DFT results

According to r2SCAN, corundum-type In2S3 has a volume of 22.3 Å³/atom. Experimentally, In2S3 (R-3c) has a volume of 21.83 Å³/atom (diffraction).
At the PBEsol level, hexagonal Ni7PdIn4 (P-6m2) shows a volume of 14.0 Å³/atom.
According to PBEsol, orthorhombic Ni3Fe2Co2 (Imm2) has a volume of 10.6 Å³/atom.
According to r2SCAN, monoclinic ordered Li2Si0.5Ge0.5S3 (Cm) (+1.5% isotropic strain within the (001) plane) has a volume of 20.0 Å³/atom.
According to SevenNet-0 (machine-learned potential), CuSnAgIn (Pmm2) has a volume of 20.9 Å³/atom.
According to r2SCAN, tetragonal Mo5Sb4 (I4/m) has a volume of 19.8 Å³/atom.
At the N12 level, hexagonal LiBa2CuSb2 (P-6m2) shows a volume of 29.4 Å³/atom.
At the PBEsol level, hexagonal Ni2Si shows a volume of 10.6 Å³/atom. Measurements on it find a volume of 10.51 Å³/atom (diffraction).
At the r2SCAN+rVV10 level, ScCoBC (Pmc21) shows a volume of 10.9 Å³/atom.
At the HSE06 level, tetragonal Cs2ZrClBr5 (I4mm) shows a volume of 37.8 Å³/atom.
According to PBEsol, tetragonal Mn2CoGe (P4/mmm) (+3% isotropic strain within the (001) plane) has a volume of 11.9 Å³/atom.
At the r2SCAN+rVV10 level, Ge3Te4 (R-3m) (at 4 GPa) shows a volume of 25.3 Å³/atom.